Ga4P2AsSb (No. 160)
functional: GGA-PBEsol
ρ_calc: 4.904 g/cm³
nearest-neighbor distance averaged over all atoms: 2.405 Å
lattice constant a: 4.006 Å
cell length c: 39.30 Å
average distance from the Ga site to its 4 nearest neighbors: 2.457 Å

KLaHfBiO6 (F-43m)
functional: GGA-PBEsol
ρ_calc: 7.422 g/cm³
nearest-neighbor distance averaged over all atoms: 2.231 Å
lattice constant a: 8.397 Å
average distance from the Bi site to its 6 nearest neighbors: 2.169 Å

Li2VNbO6 (No. 148)
functional: GGA-PBE
ρ_calc: 4.175 g/cm³
nearest-neighbor distance averaged over all atoms: 1.922 Å
lattice constant a: 5.138 Å
cell length c: 13.24 Å
average distance from the V site to its 6 nearest neighbors: 1.885 Å

KLiTa2O6 (No. 146)
functional: GGA-PBEsol
ρ_calc: 6.792 g/cm³
nearest-neighbor distance averaged over all atoms: 2.018 Å
lattice constant a: 5.543 Å
cell length c: 13.89 Å
average distance from the K site to its 6 nearest neighbors: 2.697 Å

Ge6C5 (No. 12)
functional: GGA-PBEsol
ρ_calc: 6.474 g/cm³
nearest-neighbor distance averaged over all atoms: 2.118 Å
lattice constant a: 5.444 Å
cell length b: 9.214 Å
cell length c: 5.429 Å
angle β between the conventional lattice vectors a and c: 110.9 °

hafnium(IV) oxide (HfO2) (No. 12)
functional: GGA-PBE
ρ_calc: 7.952 g/cm³
nearest-neighbor distance averaged over all atoms: 1.998 Å
lattice constant a: 13.17 Å
cell length b: 3.980 Å
cell length c: 7.017 Å
angle β between the conventional lattice vectors a and c: 107.1 °
measured: HfO2 (tetragonal, P42/nmc): density 10.01 g/cm³ (theoretical density)

magnesium zirconium trioxide (MgZrO3) (No. 161)
functional: r²SCAN
ρ_calc: 4.725 g/cm³
nearest-neighbor distance averaged over all atoms: 2.040 Å
lattice constant a: 5.288 Å
cell length c: 14.24 Å
average distance from the Zr site to its 6 nearest neighbors: 2.117 Å

RbNbF3 (No. 221)
functional: GGA-PBE
remark: doubtful: a missing or small moment may come from starting with too little spin, or none
ρ_calc: 4.733 g/cm³
nearest-neighbor distance averaged over all atoms: 2.358 Å
lattice constant a: 4.355 Å
average distance from the Nb site to its 6 nearest neighbors: 2.177 Å

Pb4C3Ge (P3m1)
functional: rev-vdW-DF2
ρ_calc: 8.886 g/cm³
nearest-neighbor distance averaged over all atoms: 2.371 Å
lattice constant a: 3.889 Å
cell length c: 13.38 Å
first-shell ⟨d⟩ at the Pb site: 2.347 Å

ferrous aluminate (FeAl2O4) (No. 227), +0.75% biaxial strain parallel to (001)
functional: GGA-PBEsol
ρ_calc: 4.275 g/cm³
nearest-neighbor distance averaged over all atoms: 1.923 Å
minimum first-shell coordination distance d_min of Fe: 1.971 Å
longest Fe–neighbour distance in the first coordination sphere: 1.971 Å
strain perpendicular to the (001) plane: -0.925 %
measured: unstrained FeAl2O4 (hercynite, Fd-3m): density 4.3 g/cm³

H4MnO2Cl2 (No. 12)
functional: GGA-PBEsol
remark: not the ground state
ρ_calc: 2.327 g/cm³
nearest-neighbor distance averaged over all atoms: 1.367 Å
lattice constant a: 7.573 Å
cell length b: 8.505 Å
cell length c: 3.664 Å
angle β between the conventional lattice vectors a and c: 101.8 °
measured: density 2.272 g/cm³ (pycnometry), a = 7.406, b = 8.803, c = 3.688 Å (298 K, X-ray powder diffraction, on the paper's own axes)

nickeline (nickel monoarsenide)
functional: GGA-PBE
ρ_calc: 7.621 g/cm³
nearest-neighbor distance averaged over all atoms: 2.456 Å
lattice constant a: 3.649 Å
cell length c: 5.051 Å
average distance from the Ni site to its 8 nearest neighbors: 2.473 Å
measured: density 7.77 g/cm³ (hexagonal, 298 K), a = 3.6, c = 5.01 Å (NiAs type)

Hf2SiN4 (No. 160)
functional: GGA-PBEsol
ρ_calc: 9.196 g/cm³
nearest-neighbor distance averaged over all atoms: 1.867 Å
lattice constant a: 6.432 Å
cell length c: 13.34 Å
first-shell ⟨d⟩ at the Hf site: 2.176 Å

Sb2AlP2As (No. 156)
functional: r²SCAN
ρ_calc: 3.721 g/cm³
nearest-neighbor distance averaged over all atoms: 2.505 Å
lattice constant a: 3.858 Å
cell length c: 14.11 Å
average distance from the Sb site to its 4 nearest neighbors: 2.946 Å

cadmium monosulfide (CdS) (No. 187)
functional: PBE+D3(BJ)
ρ_calc: 5.866 g/cm³
nearest-neighbor distance averaged over all atoms: 2.743 Å
lattice constant a: 3.720 Å
cell length c: 3.413 Å
shortest distance between cadmium and a neighbouring atom: 2.743 Å
measured: CdS (phase not stated): density 4.82 g/cm³ (single crystal, hexagonal, class 6mm)

Mg3Zn2Cd3Te8 (No. 6)
functional: r²SCAN
ρ_calc: 4.922 g/cm³
nearest-neighbor distance averaged over all atoms: 2.733 Å
lattice constant a: 7.854 Å
cell length b: 4.524 Å
cell length c: 14.83 Å
angle β between the conventional lattice vectors a and c: 90.06 °